{"formula": "rhombohedral scandium yttrium nitride Sc4YN5", "sg": "R-3m", "xc": "r²SCAN", "mean atomic volume [Å³ per atom]": 12}
{"formula": "hexagonal Nb2CPb", "sg": "P6_3/mmc", "xc": "r²SCAN", "mean atomic volume [Å³ per atom]": 17}
{"formula": "orthorhombic ordered GaAs0.5Sb0.5", "sg": "Pmc2_1", "case": "+1% uniaxial strain along [100]", "xc": "GGA-PBE", "mean atomic volume [Å³ per atom]": 27}
{"formula": "rhombohedral InGa4AsSb4", "sg": "R3m", "case": "+2% biaxial strain in the (0001) plane", "xc": "GGA-PBEsol", "mean atomic volume [Å³ per atom]": 29}
{"formula": "corundum-type Ti2O3", "sg": "R-3c", "case": "-1% uniaxial strain along [11-20]", "measured": "unstrained Ti2O3 (R-3c): volume 10.44 Å³/atom (diffraction)", "xc": "GFN1-xTB (tight binding)", "mean atomic volume [Å³ per atom]": 9}
{"formula": "rhombohedral ordered Mg0.5Cd0.5S", "sg": "R3m", "case": "+2% biaxial strain in the (0001) plane", "xc": "r²SCAN", "mean atomic volume [Å³ per atom]": 25}
{"formula": "monoclinic WMoS2Se2", "sg": "Pm", "case": "+1% biaxial strain in the (001) plane", "xc": "GFN1-xTB (tight binding)", "remark": "doubtful: it relaxed to a cell whose proportions differ from the given one's by over 8%", "mean atomic volume [Å³ per atom]": 19}
{"formula": "tetragonal ordered Cs0.5Rb0.5", "sg": "P4/mmm", "case": "-1.2% biaxial strain in the (001) plane", "xc": "SevenNet-l3i5 (machine-learned potential)", "mean atomic volume [Å³ per atom]": 101}